Within HSE06, an isolated sheet of GaSBr is found to have a computed largest eigenvalue gap in the neighborhood of the Fermi level of 2.369 eV and a computed energy gap between occupied and unoccupied states of 2.369 eV.
MnRh2O4 [Fd-3m] was studied in r²SCANh, where its computed largest eigenvalue gap in the neighborhood of the Fermi level equals 2.204 eV, its computed energy gap between occupied and unoccupied states equals 2.204 eV and its maximum local spin moment equals 4.458 μ_B.
Within PBE, a bromine-for-selenium substitution (6-fold site) in a sheet of Sb4SSe2Te3 (on 1 of 4 sublattice sites) (remark: doubtful) is found to have a computed largest eigenvalue gap in the neighborhood of the Fermi level of 0.395 eV.
Within RPBE, an aluminum-for-lead substitution in tetragonal PbSi2N4 [I-42d] (on 1 of 4 sublattice sites) is found to have a computed largest eigenvalue gap in the neighborhood of the Fermi level of 0.999 eV and a computed energy gap between occupied and unoccupied states of 0.000 eV.
Ga substituting for In in ScInO3 [R3c] (1 in 8) was studied in PBEsol, where its computed largest eigenvalue gap in the neighborhood of the Fermi level equals 2.899 eV and its computed energy gap between occupied and unoccupied states equals 2.899 eV.
A titanium-for-tantalum substitution in rhombohedral Li2TaNbO6 [R3] (on 1 of 4 sublattice sites) was studied in PBE+U, where its computed largest eigenvalue gap in the neighborhood of the Fermi level equals 3.343 eV and its computed energy gap between occupied and unoccupied states equals 0.000 eV.
Within r2SCAN, a neutral antimony antisite on the nickel site (site 1 of 2) in rhombohedral SbNiO3 [R3] (40-atom simulation cell) is found to have a computed largest eigenvalue gap in the neighborhood of the Fermi level of 1.441 eV and a computed energy gap between occupied and unoccupied states of 0.000 eV.
Within LDA, Al substituting for Zn in ZnZrO3 [R3c] (1 in 8) is found to have a computed largest eigenvalue gap in the neighborhood of the Fermi level of 3.803 eV and a computed energy gap between occupied and unoccupied states of 0.000 eV.
Within PBE0@PBE, γ-LiAlO2 is found to have a computed largest eigenvalue gap in the neighborhood of the Fermi level of 7.191 eV and a computed energy gap between occupied and unoccupied states of 7.191 eV.
trigonal W2Mo2S7Se [P3m1] was studied in LDA, where its computed largest eigenvalue gap in the neighborhood of the Fermi level equals 0.726 eV and its computed energy gap between occupied and unoccupied states equals 0.726 eV.
In experiments on Al0.5Ga1.5O3 (alloy, monoclinic beta, C2/m), the band gap is 5.15 eV (film, XPS energy loss onset). A germanium-for-gallium substitution (site 3 of 3) in rhombohedral Ga3AlO6 [R3] (on 1 of 12 sublattice sites) was studied in PBEsol, where its computed largest eigenvalue gap in the neighborhood of the Fermi level equals 2.869 eV and its computed energy gap between occupied and unoccupied states equals 0.000 eV.
Experimentally, undoped MgO (rock salt, Fm-3m) has a band gap of 7.7 eV. The neutral magnesium vacancy in MgO (54-atom simulation cell) was studied in r²SCAN+rVV10, where its computed largest eigenvalue gap in the neighborhood of the Fermi level equals 5.621 eV and its computed energy gap between occupied and unoccupied states equals 0.000 eV.
An arsenic-for-selenium substitution (site 1 of 3) in monoclinic Cd4SSe3 [Cm] (on 1 of 12 sublattice sites) was studied in PBEsol (remark: doubtful: the moment doesn't fit the electron count, so bands are partly filled on this k-mesh), where its computed largest eigenvalue gap in the neighborhood of the Fermi level equals 0.290 eV and its computed energy gap between occupied and unoccupied states equals 0.000 eV.
Within HSE06@PBE, an isolated sheet of GaS is found to have a computed largest eigenvalue gap in the neighborhood of the Fermi level of 3.305 eV and a computed energy gap between occupied and unoccupied states of 3.305 eV.
When undoped CuI (F-43m) is measured, the band gap is 3.0 eV. Within PBEsol, a tellurium-for-iodine substitution in gamma-CuI (on 1 of 16 sublattice sites) is found to have a computed largest eigenvalue gap in the neighborhood of the Fermi level of 1.171 eV and a computed energy gap between occupied and unoccupied states of 0.000 eV.
A neutral selenium antisite on the antimony site (site 1 of 3) in a sheet of ScSb3Se2Te4 (20-atom simulation cell) was studied in revPBE, where its computed largest eigenvalue gap in the neighborhood of the Fermi level equals 0.563 eV and its computed energy gap between occupied and unoccupied states equals 0.000 eV.
When unstrained KCl (phase not stated) is measured, the band gap is 8.7 eV (crystal band edge). Within PBE0, KCl [Immm] (under -1% of biaxial strain in the (110) plane) is found to have a computed largest eigenvalue gap in the neighborhood of the Fermi level of 7.407 eV and a computed energy gap between occupied and unoccupied states of 7.407 eV.
Within r2SCAN, the neutral silicon self-interstitial in orthorhombic Ge5Si [Imm2] (biaxially strained by -0.75% in the (001) plane, cell of 54 atoms) is found to have a computed largest eigenvalue gap in the neighborhood of the Fermi level of 0.295 eV and a computed energy gap between occupied and unoccupied states of 0.000 eV.
A bismuth-for-tin substitution in tetragonal SnGeO4 [I-4m2] (on 1 of 5 sublattice sites) was studied in HSE06 (remark: doubtful), where its computed largest eigenvalue gap in the neighborhood of the Fermi level equals 0.913 eV and its net μ_spin per cell equals 0.988 μ_B.
Within PBE0, a neutral N vacancy in Ge2N2O [Cm] (30-atom cell) (remark: doubtful) is found to have a computed largest eigenvalue gap in the neighborhood of the Fermi level of 1.811 eV.
Experimentally, undoped SiO2 (phase not stated) has a band gap of 8.6 eV (bulk). Within PBE, N substituting for O (site 5 of 8) in SiO2 [P1] (12.5% N) is found to have a computed largest eigenvalue gap in the neighborhood of the Fermi level of 4.149 eV and a computed energy gap between occupied and unoccupied states of 0.991 eV.
When undoped GeBi2Te4 (R-3m) is measured, the band gap is 0.18 eV. A bromine-for-tellurium substitution (next to 3 Bi) in rhombohedral GeBi2Te4 [R3m] (on 1 of 16 sublattice sites) was studied in r²SCAN+rVV10, where its computed largest eigenvalue gap in the neighborhood of the Fermi level equals 0.221 eV and its computed energy gap between occupied and unoccupied states equals 0.000 eV.
Within WC, rhombohedral Zr3Si3N8 [R3] is found to have a computed largest eigenvalue gap in the neighborhood of the Fermi level of 2.378 eV and a computed energy gap between occupied and unoccupied states of 2.378 eV.
A carbon-for-nitrogen substitution (next to 1 Nb and 1 Ta) in monoclinic Ta3NbN4O4 [Cm] (12.5% C-doped) was studied in PBE0@PBE, where its computed largest eigenvalue gap in the neighborhood of the Fermi level equals 1.747 eV, its computed energy gap between occupied and unoccupied states equals 1.309 eV, its net μ_spin per cell equals 1 μ_B and its maximum local spin moment equals 0.165 μ_B.
rhombohedral VS2O8 [R3] was studied in r²SCAN+D3(BJ), where its computed largest eigenvalue gap in the neighborhood of the Fermi level equals 1.209 eV and its computed energy gap between occupied and unoccupied states equals 0.000 eV.
Within PBEsol, rhombohedral CrF3 [R-3c] is found to have a computed largest eigenvalue gap in the neighborhood of the Fermi level of 1.061 eV and a computed energy gap between occupied and unoccupied states of 1.061 eV.
In experiments on SnSSe (alloy, P-3m1), the band gap is 1.59 eV (nanostructure, diffuse reflectance). Within vdW-DF, a neutral sulfur antisite on the selenium site (site 2 of 2) in trigonal SnSSe [P3m1] (24-atom simulation cell) is found to have a computed largest eigenvalue gap in the neighborhood of the Fermi level of 0.561 eV and a computed energy gap between occupied and unoccupied states of 0.561 eV.
In the lab, undoped ZnO (P63mc) shows a band gap of 3.35 eV (300 K). N substituting for O in wurtzite ZnO [P63mc] (1 in 18) was studied in LDA (remark: doubtful: the moment doesn't fit the electron count, so bands are partly filled on this k-mesh), where its computed largest eigenvalue gap in the neighborhood of the Fermi level equals 0.658 eV and its computed energy gap between occupied and unoccupied states equals 0.000 eV.
Within HSE06@PBE, the neutral gallium vacancy (site 2 of 3) in rhombohedral InGa5N6 [R3] (24-atom simulation cell) (remark: doubtful) is found to have a computed largest eigenvalue gap in the neighborhood of the Fermi level of 0.855 eV.
In the lab, undoped MgBr2 (P-3m1) shows a band gap of 8.2 eV. Within PBE+D3(BJ), an indium-for-magnesium substitution in CdI2-type MgBr2 (-0.5% equibiaxial strain parallel to (0001), In doping level 25%) is found to have a computed largest eigenvalue gap in the neighborhood of the Fermi level of 1.859 eV and a computed energy gap between occupied and unoccupied states of 0.000 eV.
Within PBEsol, Zn substituting for B in calcite-type GaBO3 [R-3c] (1 in 8) is found to have a computed largest eigenvalue gap in the neighborhood of the Fermi level of 3.355 eV and a computed energy gap between occupied and unoccupied states of 0.000 eV.
Within LDA, a neutral S vacancy (site 1 of 4) in Sb4S4BrI3 [Pm] (24-atom cell) is found to have a computed largest eigenvalue gap in the neighborhood of the Fermi level of 1.367 eV and a computed energy gap between occupied and unoccupied states of 1.367 eV.